{"formula": "AsSeCl", "sg": "P21/c", "xc": "HSE06+D3", "energy of formation [eV/atom]": -0.41}
{"formula": "C15 HfZn2", "experimental value": "volume 16.34 Å³/atom (diffraction)", "xc": "r2SCAN", "volume [Å³/atom]": 16.1}
{"formula": "mercury aluminum selenide (HgAl2Se4)", "sg": "Fd-3m, no. 227", "xc": "DD-r2SCANH with spin-orbit coupling", "excess of the least direct gap over the band gap by DD-r2SCANH [eV]": 0.00}
{"formula": "calcium yttrium telluride (CaY2Te4)", "sg": "Fd-3m, no. 227", "xc": "r2SCAN+rVV10", "density [g/cm³]": 4.55, "energy above competing phases [meV/atom]": 93, "cohesive energy [eV/atom]": 4.64}
{"formula": "CaGeP2", "sg": "I-42d, no. 122", "xc": "r2SCAN", "density [g/cm³]": 3.14, "energy above competing phases [meV/atom]": 88, "cohesive energy [eV/atom]": 3.82}
{"formula": "rubidium lithium bromide (RbLi2Br3)", "sg": "Immm, no. 71", "xc": "r2SCAN+rVV10", "volume [Å³/atom]": 26.9}
{"formula": "trirutile magnesium tantalate", "experimental value": "refractive index 2.07 (in the basal plane, direct focusing in a polarizing microscope)", "xc": "HSE06, of the electrons alone, at long wavelengths", "birefringence": 0.090, "refractive index": 2.087}
{"formula": "calcium niobium boride (CaNbB4)", "sg": "P6/mmm, no. 191", "xc": "r2SCAN", "phonon-limited resistivity at 300 K along the best direction in r2SCAN [μΩ cm]": 16.41, "ratio of the highest to the lowest resistivity by direction in r2SCAN": 2.3, "phonon-limited resistivity at 77 K by Ziman's formula [μΩ cm]": 1.02, "rise of the phonon-limited resistivity with temperature at 300 K in r2SCAN [% per K]": 0.507, "Drude lifetime of the electrons at 300 K in r2SCAN [fs]": 11.8, "plasma energy in r2SCAN [eV]": 4.53}
{"formula": "SrCu2Sn2", "sg": "C2/m", "xc": "r2SCAN", "resistivity at 300 K of a square wire 8 nm wide in r2SCAN [μΩ cm]": 28.7}
{"formula": "LuZr3S6", "sg": "C2/m", "xc": "PBEsol", "energy of formation [eV/atom]": -1.79}
{"formula": "tin antimonide (SnSb)", "sg": "P-3m1, no. 164", "case": "wavelength: 633, thickness: 10", "xc": "r2SCAN", "least plasma energy over polarisations [eV]": 3.52, "ratio of the second-greatest to the greatest of the three principal plasma energies": 0.99, "reflectance at 633 nm [%]": 84, "plasmonic quality −ε1/ε2 at 633 nm": 1.49, "lightness L*": 94, "redness a*": 0.00}
{"formula": "Ca2Ag2SbAs", "sg": "P3m1, no. 156", "xc": "r2SCAN", "density [g/cm³]": 5.80, "energy above competing phases [meV/atom]": 45, "cohesive energy [eV/atom]": 3.37}